Formula & Space group & System & Theory & Remark & Result & measured \\
\hline
LiScPd2 & P4/mmm, No. 123 & - & DFT (LDA) & - & density of states within about 0.4 eV of the Fermi level 0.318 states/eV per atom & - \\
ordered TiMoSe2.5Te1.5 & P3m1, No. 156 & - & r²SCAN+rVV10 & without LO-TO splitting & top optical phonon 335 cm-1 & - \\
ordered Na0.5Li0.5SrCl3 & R3, No. 146 & - & DFT-PBEsol & without LO-TO splitting & top optical phonon 227 cm-1 & - \\
MgSn3O4 & Amm2, No. 38 & - & HLE17 & - & calculated band gap 1.80 eV & - \\
IrNiCu & I4mm, No. 107 & - & DFT-HSE06 & - & density of states within about 0.2 eV of the Fermi level 0.706 states/eV per atom; mean Fermi velocity 3.883 10⁵ m/s & - \\
Pb2SbI & R-3m & - & DFT-r2SCAN & - & volume 36.5 Å³/atom & - \\
InGa5NPBi4 & Pmm2, No. 25 & - & r²SCAN+D3(BJ) & - & density of states within about 0.4 eV of the Fermi level 0.120 states/eV per atom & - \\
wurtzite AlAs & P63mc, No. 186 & -1.2% uniaxial deformation along [0001] & DD-PBE0 & - & calculated band gap 2.26 eV & unstrained AlAs (zinc blende, F-43m): band gap = 2.2 eV (300 K) \\
cubic spinel Zn2GeO4 & Fd-3m & - & r²SCAN+D3(BJ)-ATM & - & volume 10.3 Å³/atom & Zn2GeO4 (R-3): volume = 13.41 Å³/atom (diffraction) \\
HfGe & P63/mmc, No. 194 & - & rSCAN & - & energy of formation -0.67 eV/atom & - \\
Hf2ZrCN2 & P3m1, No. 156 & - & SevenNet-l3i5 (machine-learned potential) & - & volume 12.2 Å³/atom & - \\
Zr3SeS5 & R3, No. 146 & - & HSE06+D3 & - & lowest optical phonon at the zone centre (negative if imaginary) 65.62 cm⁻¹ & - \\